DFT results

Experiment gives Ba2SiO4 (Pnma) a volume of 15.84 Å³/atom (diffraction). Ba2SiO4 [Fddd] was studied in MS0, where its cell volume per atom equals 17.5 Å³/atom.

Cd$_4$MgSe$_2$Te$_3$ [R3m] was studied in PBEsol (remark: doubtful: the gap is so narrow that the bands may be inverted), where its m$_e$* equals 0.06 mₑ.